Simulation summary

crystal	symmetry	system	method	volume [Å³/atom]	expt.
Fe2Sn	#164	-	PET-OMat-S (machine-learned potential)	15.0	Fe2Sn (P63/mmc): volume 13.45 Å³/atom (diffraction)
PbBi2Te2Se2	#10	+3% axial strain in the [100] direction	GFN1-xTB (tight binding)	28.2	-